## Ag2UF6 (#189)
DFT (PBEsol) results
largest spin moment on one atom: 1.662 μB

## CaIr2In2 (#139), Fmmm input geometry
DFT (PBEsol) results
density of states within about 0.2 eV of the Fermi level: 0.439 states/eV per atom

## LaIr2Al2 (#139)
hybrid DFT (HSE06) results
calculated band gap: 0.00 eV

## Ti6O (P-31c), -1% biaxial strain in the (0001) plane
PBEsol+DMFT results
largest lasting moment of a d shell in the paramagnet: 0.114 μB
largest instantaneous moment of a d shell: 1.649 μB
mass enhancement of the quasiparticles: 1.239

## Zn7CuO8 (#123), -1% biaxial strain parallel to (110)
DFT (r2SCAN) results
strain normal to the (110) plane: 0.993 %

## Dy3Zn3Si2Ge (#189)
MACE-MPA-0 (machine-learned potential) results
bulk modulus: 77 GPa

## Ti2Ni3Rh3 (R-3m)
DFT (r2SCAN) results
formation energy: -0.55 eV/atom

## LaTlSe2 (R-3m)
DFT (PBEsol) results
static dielectric constant: 21.2

## CuCo (#51)
hybrid DFT (HSE06) results
calculated band gap: 0.00 eV

## Al4GaSb5 (#82)
mBJ results
hole mass (harmonic mean over directions): 0.206 m_e

## Y2Ni3AlGe4 (#115)
MACE-MPA-0 (machine-learned potential) results
formation energy: -0.67 eV/atom

## Rb2SnBr2I2 (I4/mmm)
DFT (PBEsol) results
remark: doubtful
mean electronic relative permittivity: 7.058
long-wavelength refractive index (mean over directions): 2.657

## HfTi4N (C2/c), +3.6% biaxial strain in the (010) plane
DFT (r2SCAN) results
longest distance from Hf to its first shell of neighbours: 3.243 Å
strain normal to the (010) plane: -3.133 %

## full-Heusler Ni2MnSb
DFT (PBEsol) results
volume: 13.3 Å³/atom
expt.: volume = 13.50 Å³/atom (diffraction)

## CF4 phase II
PET-MAD-S 1.6+D3(BJ) (machine-learned potential) results
volume: 11.9 Å³/atom
expt.: volume = 13.32 Å³/atom (diffraction)

## Ga2Al2NP3 (#8), +2% biaxial strain parallel to (100)
TPSS results
remark: doubtful
mean electron effective mass: 0.34 m_e